{"compound": "KLi2P", "space_group": "Pmmn", "method": "HSE06", "calculated band gap [eV]": 1.69}
{"compound": "PrNdSb2", "space_group": "R-3m", "method": "rev-vdW-DF2", "remark": "4f levels left out", "calculated band gap [eV]": 0.00}
{"compound": "CsErO2", "space_group": "P63/mmc", "method": "GW (G0W0 from r²SCAN)", "remark": "4f levels left out", "calculated band gap [eV]": 4.90}
{"compound": "Sr2PrSbO6", "space_group": "P21/c", "method": "HSE06", "remark": "4f levels left out", "calculated band gap [eV]": 5.47}
{"compound": "indium(II) telluride (InTe)", "space_group": "R3m", "method": "HSE06+D3", "calculated band gap [eV]": 0.87, "experimental value": "InTe (tetragonal TlSe-type, I4/mcm): band gap 0.4 eV (77 K, scanning tunnelling spectroscopy)"}
{"compound": "HfVO4", "space_group": "P2/c", "method": "r²SCAN+U", "calculated band gap [eV]": 1.18}
{"compound": "CaZn2O3", "space_group": "Cmc21", "method": "HSE06", "calculated band gap [eV]": 3.46}
{"compound": "Nb4Ru", "space_group": "C2/m", "method": "r2SCAN", "calculated band gap [eV]": 0.00}